FeBe3 (space group I4/mmm) was studied in DFT (r2SCAN), where its mass per unit volume equals 4.18 g/cc, its energy relative to the most stable decomposition products equals 114 meV atom⁻¹ and its E_coh per atom equals 4.08 eV per atom.
tetragonal TmBi2O4I (space group P4/mmm, No. 123) was studied in r2SCAN+rVV10, where its atomic volume equals 17.9 Å³ per atom. In experiments on TmBi2O4I (P4/mmm), the volume is 18.01 Å³/atom (diffraction).
orthorhombic Mo9P (space group Amm2, No. 38) was studied in DFT-PBE, where its magnetization M equals 0.00 Bohr magnetons per atom.
Within DFT (r2SCAN), cubic CoGeP (space group F-43m, No. 216) is found to have an atomic volume of 13.7 Å³ per atom.
tetragonal LiBaBi (space group P4/nmm, No. 129) was studied in r2SCAN+rVV10, where its formation energy per atom equals -1.03 eV per atom.
Within DFT-PBE, KAgF4 (space group I4/mcm) is found to have a mass per unit volume of 3.42 g/cc, an energy relative to the most stable decomposition products of -118 meV atom⁻¹ and an E_coh per atom of 3.11 eV per atom. Experimentally, it has a density of 3.81 g/cm³ (KBrF4 type, powder, X-ray density).
Within DFT (r2SCAN), tetragonal LaAu2Al2 (space group P4/nmm, No. 129) is found to have a mass per unit volume of 9.37 g/cc, an energy relative to the most stable decomposition products of -43 meV atom⁻¹, an E_coh per atom of 4.42 eV per atom and a DOS at EF of 0.54 per eV per atom.
Within r2SCAN linear response, Li2PbOs2O7 (space group I4/mmm) is found to have a magnon bandwidth from linear-response theory of 242 meV, a paramagnetic Curie temperature θp from linear-response theory of -882 K and a magnon velocity from linear response of 100.1 km/s.